First-principles data

Al2O6SrTi [R32] / DFT-r2SCAN / theoretical smallest direct gap: 2.207 eV
ordered HgTe0.5S0.5 [P-4m2] / PET-OMat-S (machine-learned potential) / volume: 32 Å³/atom
ordered In0.75Ga0.25P [I-43m] / DFT-PBEsol / volume: 19 Å³/atom
TiCuAl2 [R3m] / EAM (force field) / shear modulus (Hill average): 30.99 GPa / Young's modulus (Hill average): 82.68 GPa / elastic constant C11: 137.5 GPa / elastic constant C12: 68.28 GPa / elastic constant C13: 50.52 GPa / elastic constant C33: 133.8 GPa
ZrSSe [P3m1] / PBE+D3(BJ) (remark: doubtful) / mean electronic relative permittivity: 12.73
AlO6Sc3 [R3] / GW (G0W0 from PBE) / theoretical smallest direct gap: 6.777 eV
Sc2Te3, sheet, +2% uniaxial strain along a shortest lattice vector / DFT (LDA) / hole mass (harmonic mean over directions): 0.145 m_e / energy relative to the unstrained cell: 2.504 meV/atom / uniaxial stress, positive in tension: 1.402 N/m
Cr2F8InLi [I422] / DFT-PBEsol / magnetic moment: 0.7 μB/atom
ordered Sc0.5In0.5N [C2/m] / DFT-PBE / bulk modulus: 178 GPa
NiTi2 [Fm-3m] / vdW-DF2 / volume: 17 Å³/atom [experiment: NiTi2 (Fd-3m): volume 15.11 Å³/atom (diffraction)]
ordered Hf0.25Ti0.25Zr0.5O2 [P-42m], -2% uniaxial strain parallel to [001] / DFT (LDA) / volume: 10 Å³/atom
InGaS3 [R3c], -0.8% biaxial strain in the (0001) plane / DFT-PBE / volume: 21 Å³/atom
ordered AlP0.75As0.25 [Cm], cell parameters taken from Ga4P3As / DFT-HSE06 / theoretical smallest direct gap: 2.462 eV
ordered Mg0.75Zn0.25F2 [C2/m] / SevenNet-l3i5 (machine-learned potential) / volume: 12 Å³/atom
Ga2Ge2Se5 [P-3m1] / rVV10 / volume: 23 Å³/atom
ordered Sn0.125Si0.875 [P-43m] / GW (G0W0 from PBE) / theoretical smallest direct gap: 0.679 eV
ClCu [P4/nmm] / DFT-PBEsol / volume: 19 Å³/atom [experiment: ClCu (P63mc): volume 21.25 Å³/atom (diffraction)]
AgBr6Cs2Sb double perovskite [Fm-3m], -3% biaxial strain parallel to (001) / DFT-PBEsol / energy relative to the unstrained cell: 12.06 meV/atom / mean in-plane stress, positive in tension: -2.038 GPa
ordered FeGe0.25Si0.75 [R3], +2% biaxial strain parallel to (0001) / MACE-MPA-0 (machine-learned potential) / volume: 12 Å³/atom
Bi4IO4P [C2/m] / DFT-PBEsol / theoretical smallest direct gap: 0.243 eV
ordered Ge2.5Sn0.5N4 [Pm], +0.5% biaxial strain parallel to (100) / DFT-PBE / theoretical smallest direct gap: 1.252 eV
NiRu3 [Immm], at 3 GPa / vdW-DF-cx / density of states within about 0.2 eV of the Fermi level: 1.134 states/eV per atom / mean Fermi velocity: 3.426 10⁵ m/s
TaAl5 [R-3c] / DFT-PBE / density: 5.350 g/cm³ / mean distance to the nearest neighbour: 2.755 Å / lattice constant a: 5.051 Å / lattice constant c: 26.63 Å / mean distance from the Ta site to its 12 nearest neighbours: 2.843 Å
InS [R3m] / DFT (LDA) / volume: 25 Å³/atom [experiment: InS (Pnnm): volume 23.29 Å³/atom (diffraction)]
Ta2TiN3 [P-6m2], at 4 GPa / PET-OMAD-S (machine-learned potential) / volume: 10 Å³/atom
ordered WS0.5Te1.5 [P3m1] / PBE0 / theoretical band gap: 1.5 eV
ordered GaTe0.25Se0.25S0.5 [P3m1], +2% uniaxial strain parallel to [1-100] / PBE+D3(BJ) / mean transverse strain: -0.480 %
ordered In0.75Ga0.25Se0.5S0.5 [P3m1], +1.5% biaxial strain parallel to (0001) / PBE+D3(BJ) / lattice constant a: 3.936 Å / lattice constant c: 16.00 Å / density: 4.922 g/cm³ / mean distance to the nearest neighbour: 2.567 Å / shortest distance from S to its first shell of neighbours: 2.456 Å / longest distance from S to its first shell of neighbours: 2.548 Å
beta′-AgMg / DFT-PBE / bulk modulus: 64 GPa [experiment: bulk modulus 67.6 GPa (beta', single crystal, 150 K, from single-crystal elastic constants)]
Nb2Ru7Ta5 [P4/mmm] / DFT-PBEsol / density of states within about 0.4 eV of the Fermi level: 0.834 states/eV per atom
Na3Se4Ta [I-43m] / DFT-PBE (remark: doubtful) / static dielectric constant: 15
SSeSn [P2_1/m] / r2SCAN+D3(BJ) / formation energy: -0.5 eV/atom